Within HSE06 hybrid DFT, BeBaS2 in I-4m2, tetragonal is found to have a calculated E_gap of 2.28 eV.
Experiment gives MoBaO3 (Pm-3m) a density of 7.08 g/cm³ (cubic perovskite, theoretical density). Within GGA-PBEsol, cubic perovskite MoBaO3 in Pm-3m, cubic is found to have a crystal density of 7.25 g/cm3 and a density of states at the Fermi energy of 0.36 per eV per atom.
Measurements on Rb2Te3 (Pnma) find a volume of 40.83 Å³/atom (diffraction). Rb2Te3 in Pnma was studied in r2SCAN+rVV10, where its average volume per atom equals 40.0 Å³/atom.
Al2Ga2Na in P4/nmm, tetragonal was studied in r2SCAN meta-GGA, where its average volume per atom equals 19.8 Å³/atom.
Within HSE06 hybrid DFT, BiBr3 in R-3, rhombohedral is found to have a calculated minimum vertical gap between the valence and conduction bands of 3.55 eV.
BiRhAc in F-43m, cubic was studied in the learned potential PET-MAD, at its own relaxed structure and not DFT's, where its V_0 (MLIP-relaxed structure) equals 29.17 Å³/atom, its MLFF-predicted E_form after MLFF relaxation equals -0.656 eV/atom and its ML-potential decomposition energy (negative if stable, all structures relaxed with the same potential) equals 166 meV per atom.
Within r2SCAN meta-GGA, Na2LiAuTe2 in Ibam is found to have an E_form of -0.88 eV/atom.
Within HSE06 hybrid DFT, Zn2RbAsTe in Pnma, orthorhombic is found to have a calculated E_gap of 1.44 eV.
Within r2SCAN meta-GGA, SnCu2Li in P63/mmc, hexagonal is found to have a planar-surface α_s of 44 %, a localised surface plasmon Q factor (−ε_1/ε_2) for 250 nm light of 0.58, a reflectivity at 250 nm of 51 %, a daylight transmittance at a film thickness of 10 nm of 42 %, a reflectivity difference ΔR between polarisations at λ = 250 nm of 0 points and a second-largest principal plasma energy ħω_p as a fraction of the largest of 0.93.
Be3Rh in Pmmn, orthorhombic was studied in GGA-PBEsol, where its average volume per atom equals 9.2 Å³/atom.
Within r2SCAN with independent particles and HSE06's gap, at 589 nm, Sr2TiO6Te in R3, rhombohedral is found to have a birefringence at 589 nm (if below the direct band gap) of 0.170 and a n at 589 nm (for ħω < direct E_g) of 2.18.
Within HSE06 hybrid DFT, Ba2TeO5 in P4/mmm, tetragonal is found to have a calculated minimum vertical gap between the valence and conduction bands of 3.88 eV, a crystal density of 5.64 g/cm3 and an energy above the convex hull of competing phases of 15 meV per atom.
Within a learned potential, Reuss's bound at 300 K, on a structure that the potential relaxed and DFT didn't, Y3Os in Pnma is found to have a MLFF Reuss bound on the bulk modulus at T = 300 K of 68.3 GPa.
Zr5F16 in P4/nnc, tetragonal was studied in r2SCAN meta-GGA, where its low-frequency dielectric constant equals 12.5.
Within phonons alone in r2SCAN, at 300 K, Al2Cu2La in I4/mmm, tetragonal is found to have a r2SCAN electron mean free path at 300 K of 6.5 nm.
Within r2SCAN+D4, PtGeTe in Pca21 is found to have a crystal density of 10.59 g/cm3 and an energy above the convex hull of competing phases of 11 meV per atom.